crystal; symmetry; system; method; remark; result; observed
AgTlS(010); Pnma; t_film = 6.5 Å; MS0; -; electron affinity 3.83 eV; -
φ-AgIn2; I4/mcm; Hf substituting for Ag, 1 in 8; r²SCAN+D3(BJ)+SOC; -; DOS within ~0.4 eV of EF 0.407 states/eV per atom; -
Al3In5P2Sb6; Pm; -; PBEsol; -; V/N 30.0 A^3/atom; -
Ir₄Rh₅Ni; P4/mmm; -; r²SCAN; -; V/N 13.6 A^3/atom; -
Hf₂ZrNi₃PdAs₄; Cm; -; PBEsol; -; formation energy per atom -0.71 eV/atom; -
InNO2; P3121; -; rSCAN; -; me* 0.72 m₀; -
WMn₂; Fd3̄m; Mn-site Cr (Cr_Mn), site fraction 1/16; r²SCAN+rVV10; -; energy of substitution 0.13 eV; -
CdHgZn₆Te₃Se₅; Cm; -; MACE-MPA-0 (machine-learned potential); -; V/N 27.6 A^3/atom; -
NbRuCo(112̄0); P6₃/mmc; t_film = 8.4 Å; HSE06; -; calculated electronic band gap 0.00 eV; -
ZnGeSbP; I2₁2₁2₁; -; rSCAN; doubtful: it includes the strain energy of another functional's geometry; ZnGeP₂–ZnGeSb₂ mixing energy (I4̄2d endmembers as reference) 72.19 meV/atom; -
Pd6NiAg; P4/mmm; neutral Pd vacancy (next to 4 Ag and 8 Pd), 32-atom cell, from the pure elements; SevenNet-0 (machine-learned potential); -; energy of formation 0.78 eV; -
FeIr₃Ga₂(101); P4/mmm; t_film = 11.4 Å; optB88-vdW; doubtful: it includes the strain energy of another functional's geometry; surface energy σ 2.24 J m⁻²; -
Li₂BaSiSTeSe₂; Cm; -; HSE06; -; directional harmonic mean hole mass ⟨1/mh*⟩⁻¹ 0.644 m₀; -
TiWNi₂Si₂; P2₁/m; -; HSE06; doubtful: it includes the strain energy of another functional's geometry; formation energy per atom -0.63 eV/atom; -
LaPd₂Sn₂(010); C2/m; t_film = 13.6 Å; PBEsol; -; DOS within ~0.2 eV of EF 0.564 states/eV per atom; -
SrAuCuSi₂; I4̄m2; -; PET-OMAD-S (machine-learned potential); -; formation energy per atom -0.48 eV/atom; -
FeSi2; P42/mnm; -; PBEsol; -; V/N 14.4 A^3/atom; FeSi2 (P4/mmm): volume 12.47 Å³/atom (diffraction)
Li₃NdBi₂; P3̄m1; -; PBEsol+SOC; -; calculated electronic band gap 0.00 eV; -
In3AlAs3Sb; Pm; neutral Al-on-In antisite (next to 4 As), 32-atom cell, from the pure elements; PBEsol; -; energy of formation -0.33 eV; -
calcium metagermanate wollastonite; -; Ca-site In (In_Ca) (site 3 of 3), site fraction 1/6; mTASK; -; "calculated largest Eg near the Fermi energy 4.256 eV; calculated energy gap between occupied and unoccupied states 0.000 eV"; -
Zn3Ga2Si3N8; Cmm2; neutral N vacancy (next to 1 Ga and 3 Si), 32-atom cell; r²SCAN; doubtful; "net spin magnetic moment per cell 0.333 μ_B; highest spin magnetic moment among all atomic sites 0.034 μ_B"; -
Ga₈Te₃SeS₄; P1; neutral antisite S on the Te sublattice (S_Te) (site 3 of 3), cell size N_atoms = 32; rVV10; -; "mean outward relaxation of the nearest neighbours around the defect -0.093 Å; largest atomic shift in the host crystal 0.099 Å"; -
AuInSn(110); F4̄3m; t_film = 11.7 Å; HSEsol+SOC; -; calculated electronic band gap 0.00 eV; -
ordered ZnS₀.₁Te₀.₉; Cm; -; PBEsol; -; formation energy per atom -0.42 eV/atom; -
TiCoSi4; R-3m; (11-20) surface, 7.2 Å film; r²SCAN; -; work function φ 4.65 eV; -
Ti₂Al(101̄0); P6₃/mmc; t_film = 11.7 Å; r²SCAN+rVV10; -; work function φ 4.02 eV; -
Ti₄SiC₂Sb(112̄0); P6̄m2; t_film = 6.2 Å; r²SCAN; -; DOS within ~0.2 eV of EF 0.559 states/eV per atom; -
CrNbCN; R3m; -; HSE06; -; "DOS within ~0.2 eV of EF 0.133 states/eV per atom; spin polarization around the Fermi energy -99.96 %; highest spin magnetic moment among all atomic sites 2.300 μ_B"; -
Ca₆MoO₈; Fm3̄m; -; LDA; doubtful: the run may have ended in a false, metastable or unconverged electronic or spin state; "DOS within ~0.4 eV of EF 0.487 states/eV per atom; highest spin magnetic moment among all atomic sites 0.000 μ_B"; -
Zr₄NO; I4₁md; -; SevenNet-0 (machine-learned potential); -; V/N 16.4 A^3/atom; -
Ta₃Au₂; I4/mmm; -; PBEsol; doubtful: it relaxed to a cell whose proportions differ from the given one's by over 8%; K0 217 GPa; -
Sc₃CoAl₃Sn₂(101̄0); P6̄2m; t_film = 18.0 Å; LDA; doubtful: it includes the strain energy of another functional's geometry; surface energy σ 1.27 J m⁻²; -